Benchmark for Zr5Ge3 (P63/mcm)

### Density
| source | value | notes |
|---|---|---|
| r2SCAN+rVV10 | 7.1 g/cm³ | calculated |
| DFT (PBEsol) | 7.245 g/cm³ | calculated |
| r2SCAN meta-GGA | 7.04 g/cm³ | calculated |
| measured | 7.29 g/cm³ | Mn5Si3 type, x-ray density |

### Lattice constant a
| source | value | notes |
|---|---|---|
| revPBE+D3 | 7.979 Å | calculated |
| PBE0 | 8.064 Å | calculated |
| HSE06 hybrid DFT | 8.042 Å | calculated |
| HSEsol | 8.009 Å | calculated |
| r2SCAN meta-GGA | 8.08 Å | calculated |
| r2SCAN+D4 | 8.068 Å | calculated |
| DFT (PBEsol) | 8.016 Å | calculated |
| DFT-LDA | 7.955 Å | calculated |
| PBE+D3 | 8.015 Å | calculated |
| r2SCANh | 8.079 Å | calculated |
| r2SCAN0 | 8.062 Å | calculated |
| rVV10 | 8.142 Å | calculated |
| DFT (PBE) | 8.099 Å | calculated |
| rev-vdW-DF2 | 8.06 Å | calculated |
| measured | 8.029 Å | D8_8 |
| measured | 8.01 Å | D8_8 |
| measured | 8.049 Å | hexagonal Mn5Si3-type, powder, XRD Rietveld refinement |
| measured | 7.99 Å | - |

### Resistivity at 300 K
| source | value | notes |
|---|---|---|
| phonons alone in r2SCAN, at 300 K | 42.41 μΩ cm | calculated |
| DFT (PBEsol) | 39.69 μΩ cm | calculated |
| r2SCAN meta-GGA | 44 μΩ cm | calculated |
| measured | 166 μΩ cm | - |

### Lattice constant c
| source | value | notes |
|---|---|---|
| optB88-vdW | 5.614 Å | calculated |
| BLYP | 5.716 Å | calculated |
| HSE06 hybrid DFT | 5.582 Å | calculated |
| r2SCAN0 | 5.575 Å | calculated |
| rVV10 | 5.659 Å | calculated |
| SCAN | 5.599 Å | calculated |
| DFT (PBE) | 5.625 Å | calculated |
| DFT (PBEsol) | 5.552 Å | calculated |
| r2SCAN meta-GGA | 5.618 Å | calculated |
| PBE0 | 5.575 Å | calculated |
| MS2 | 5.582 Å | calculated |
| DFT-LDA | 5.506 Å | calculated |
| r2SCANh | 5.59 Å | calculated |
| HSEsol | 5.535 Å | calculated |
| measured | 5.59 Å | D8_8 |
| measured | 5.597 Å | Mn5Si3 type |
| measured | 5.594 Å | D8_8 |

### Band gap
| source | value | notes |
|---|---|---|
| SCAN | 0.00 eV | calculated |
| r2SCAN+rVV10 | 0.00 eV | calculated |
| DFT (PBEsol) | 0.00 eV | calculated |
| mBEEF | 0.00 eV | calculated |
| MS1 | 0.00 eV | calculated |
| DFT (PBE) | 0.00 eV | calculated |
| WC | 0.00 eV | calculated |
| r2SCAN meta-GGA | 0.00 eV | calculated |
| measured | 0 eV | metallic, no gap |